Computed values

At the HSE06+D3 level, a substitutional nitrogen impurity at the phosphorus site in MgP₂H₁₀O₁₀ [P1̄] (substituted fraction x = 1/4) shows a lattice parameter a of 5.093 Å, a b-axis length of 6.491 Å, a length of lattice vector c of 6.855 Å, an average bond length at the dopant site (3 nearest neighbors) of 1.372 Å and a change in average atomic volume of -3.187 %.

At the r2SCAN level, Ni substituting for Pt in Y2Pt [Pnma] (1 in 8) shows a lattice parameter a of 7.126 Å, a b-axis length of 4.795 Å, a length of lattice vector c of 8.778 Å, an average bond length at the dopant site (7 nearest neighbors) of 2.914 Å and a change in average atomic volume of -0.711 %.

At the r2SCAN level, Bi substituting for Sn in BaSrHgSn [F-43m] (1 in 8) shows a lattice parameter a of 8.263 Å, an average bond length at the dopant site (8 nearest neighbors) of 3.605 Å and a change in average atomic volume of 0.204 %.

At the r2SCAN+rVV10 level, a substitutional tungsten impurity at the technetium site in TcBr₃ [Pmmn] (with 25% tungsten) shows a lattice parameter a of 5.808 Å, a b-axis length of 11.30 Å, a length of lattice vector c of 6.564 Å, an average bond length at the dopant site (7 nearest neighbors) of 2.545 Å and a change in average atomic volume of 1.973 %.

According to PBEsol, Cr3Si-type Mo₃Si has a lattice parameter a of 4.862 Å. Experiment gives Mo3Si (Pm-3n) a = 4.888 Å (A15).

At the r2SCAN level, SnZnCu₂Se₃Te [Cm] shows a lattice parameter a of 8.234 Å, a b-axis length of 8.172 Å, a length of lattice vector c of 7.113 Å, a theoretical density of 5.738 g cm⁻³, an average nearest-neighbor distance ⟨dNN⟩ of 2.462 Å and an average bond length from Zn to its 4 closest atoms of 2.523 Å.

At the r2SCAN level, W [Pm-3n] shows a lattice parameter a of 5.053 Å. In the lab, W (Pm-3n) shows a = 5.048 Å (β).

At the r2SCAN level, a substitutional silver impurity at the zinc site in InZnCa [P31m] (substituted fraction x = 1/9) shows a lattice parameter a of 7.400 Å, a length of lattice vector c of 4.572 Å, an average bond length at the dopant site (6 nearest neighbors) of 2.937 Å and a change in average atomic volume of 0.371 %.

At the r2SCAN level, Hf₂CaSrO₆ [Imm2] shows a lattice parameter a of 5.758 Å, a b-axis length of 8.041 Å and a length of lattice vector c of 5.730 Å.

At the r2SCAN level, Si substituting for As in Ba2CdAsBi [Cmc21] (1 in 6) shows a lattice parameter a of 4.782 Å, a b-axis length of 17.77 Å, a length of lattice vector c of 8.587 Å, an average bond length at the dopant site (2 nearest neighbors) of 2.683 Å and a change in average atomic volume of 0.173 %.

At the PBEsol level, a substitutional bismuth impurity at the tellurium site (site 3 of 3) in a sheet of ordered Sb₂S₀.₅Te₂.₅ (substituted fraction x = 1/10) shows a lattice parameter a of 4.161 Å, a b-axis length of 7.208 Å, a geometric thickness (center to center of the outermost atoms) of 7.375 Å, an average bond length at the dopant site (6 nearest neighbors) of 3.069 Å and a change in the in-plane area per atom of -0.189 %.

At the HSE06 level, a substitutional carbon impurity at the oxygen site (next to 4 Ca) in cubic pyrochlore Ta₂Ca₂O₇ (substituted fraction x = 1/28) shows a lattice parameter a of 10.47 Å, an average bond length at the dopant site (4 nearest neighbors) of 2.384 Å and a change in average atomic volume of 0.971 %.

At the r2SCAN level, a substitutional bromine impurity at the phosphorus site (site 2 of 2) in CdP₂ [Pna2₁] (substituted fraction x = 1/16) shows a lattice parameter a of 10.27 Å, a b-axis length of 5.328 Å, a length of lattice vector c of 5.298 Å, an average bond length at the dopant site (2 nearest neighbors) of 2.658 Å and a change in average atomic volume of 3.262 %.

According to PBEsol, a substitutional cobalt impurity at the aluminum site in AlFe₂Mn [I4/mmm] (substituted fraction x = 1/8) has a lattice parameter a of 3.941 Å, a length of lattice vector c of 5.621 Å, an average bond length at the dopant site (8 nearest neighbors) of 2.397 Å and a change in average atomic volume of -0.339 %.

At the r2SCAN level, a substitutional lithium impurity at the palladium site (site 1 of 3) in Ag₄Pd₅Pt [P4/mmm] (substituted fraction x = 1/20) shows a lattice parameter a of 2.794 Å, a length of lattice vector c of 20.19 Å, an average bond length at the dopant site (12 nearest neighbors) of 2.812 Å and a change in average atomic volume of -0.224 %.

At the PBEsol level, AuScCaTe₃ [P2₁/m] shows a lattice parameter a of 7.973 Å, a b-axis length of 4.116 Å, a length of lattice vector c of 9.878 Å, a theoretical density of 7.002 g cm⁻³, an average nearest-neighbor distance ⟨dNN⟩ of 2.870 Å and a ∠(a, c) of the conventional cell of 103.4 deg.

At the HSE06 level, ZnSrOTe [P2₁] shows a lattice parameter a of 4.265 Å, a b-axis length of 6.420 Å and a length of lattice vector c of 7.291 Å.

According to r2SCAN, a substitutional selenium impurity at the arsenic site (next to 3 As and 1 Fe) in FeAs₄ [C2/m] (substituted fraction x = 1/24) has a lattice parameter a of 10.31 Å, a b-axis length of 3.769 Å, a length of lattice vector c of 4.964 Å, an average bond length at the dopant site (4 nearest neighbors) of 2.518 Å and a change in average atomic volume of 0.756 %.

According to r2SCAN, a substitutional cadmium impurity at the zinc site in AlZnCu₄ [C2/m] (substituted fraction x = 1/6) has a lattice parameter a of 8.317 Å, a b-axis length of 3.487 Å, a length of lattice vector c of 5.405 Å, an average bond length at the dopant site (12 nearest neighbors) of 2.661 Å and a change in average atomic volume of 1.489 %.

According to r2SCAN, a substitutional silver impurity at the palladium site in Pd₂LaF₈ [C2/m] (substituted fraction x = 1/6) has a lattice parameter a of 8.058 Å, a b-axis length of 7.860 Å, a length of lattice vector c of 5.719 Å, an average bond length at the dopant site (4 nearest neighbors) of 2.172 Å and a change in average atomic volume of 0.857 %.

At the r2SCAN level, ZnAuCa₄ [P4/mmm] shows a lattice parameter a of 3.678 Å and a length of lattice vector c of 13.27 Å.

At the r2SCAN level, a substitutional silicon impurity at the aluminum site (site 2 of 3) in ordered In₀.₂₅Al₀.₇₅P [Pm] (substituted fraction x = 1/12) shows a lattice parameter a of 6.441 Å, a b-axis length of 3.927 Å, a length of lattice vector c of 6.833 Å, an average bond length at the dopant site (4 nearest neighbors) of 2.293 Å and a change in average atomic volume of -0.617 %.

At the HSE06 level, CsICl₆ [R3̄m] shows a lattice parameter a of 10.33 Å, a length of lattice vector c of 9.099 Å, a theoretical density of 2.800 g cm⁻³, an average nearest-neighbor distance ⟨dNN⟩ of 2.621 Å and an average bond length from Cs to its 12 closest atoms of 3.826 Å.

At the PBEsol level, Au substituting for Cu (next to 4 Ag, 4 Ni and 4 Sn) in Ni3Ag7Cu2Sn4 [Pm] (1 in 4) shows a lattice parameter a of 5.634 Å, a b-axis length of 4.503 Å, a length of lattice vector c of 10.24 Å, an average bond length at the dopant site (12 nearest neighbors) of 2.866 Å and a change in average atomic volume of 1.149 %.

According to r2SCAN, Ag5Cu4 [P31m] has a lattice parameter a of 4.835 Å and a length of lattice vector c of 6.608 Å.

According to PBEsol, Sm₂S₃ [Pnma] has a lattice parameter a of 7.301 Å, a b-axis length of 3.971 Å, a length of lattice vector c of 15.00 Å, a theoretical density of 6.061 g cm⁻³, an average nearest-neighbor distance ⟨dNN⟩ of 2.765 Å and a minimum atomic pair distance r_min of 2.757 Å. In the lab, Sm2S3 (Pnma) shows a density of 5.87 g/cm³ (type A).

At the r2SCAN level, a substitutional phosphorus impurity at the sulfur site in Cu₂CaGeS₄ [I4̄2m] (substituted fraction x = 1/16) shows a lattice parameter a of 5.956 Å, a length of lattice vector c of 9.143 Å, an average bond length at the dopant site (3 nearest neighbors) of 2.241 Å and a change in average atomic volume of -0.671 %.

At the PBEsol level, Fe₅Mn [P1] (remark: doubtful: a reported test of magnetic order or of stability may not show what is said of it) shows a lattice parameter a of 2.433 Å.

According to r2SCAN, CsCl-type RuTi has a lattice parameter a of 3.070 Å, a theoretical density of 8.551 g cm⁻³, an average nearest-neighbor distance ⟨dNN⟩ of 2.658 Å and a minimum atomic pair distance r_min of 2.658 Å. Measurements on RuTi (Pm-3m) find a = 3.067 Å (B2).

At the r2SCAN level, KGeO6I [P312] shows a lattice parameter a of 5.029 Å and a length of lattice vector c of 6.045 Å.

According to PBEsol, TaDyO₄ [P2/c] (remark: not the ground state) has a lattice parameter a of 5.112 Å, a b-axis length of 5.437 Å, a length of lattice vector c of 5.287 Å, a theoretical density of 9.276 g cm⁻³, an average nearest-neighbor distance ⟨dNN⟩ of 1.976 Å and a ∠(a, c) of the conventional cell of 96.84 deg. Experiment gives it a = 5.14 Å (on the paper's own axes).

According to r2SCAN, MgZn6Ga2 [Immm] has a lattice parameter a of 3.052 Å, a b-axis length of 7.443 Å, a length of lattice vector c of 12.82 Å, a theoretical density of 6.340 g cm⁻³, an average nearest-neighbor distance ⟨dNN⟩ of 2.581 Å and a minimum atomic pair distance r_min of 2.518 Å.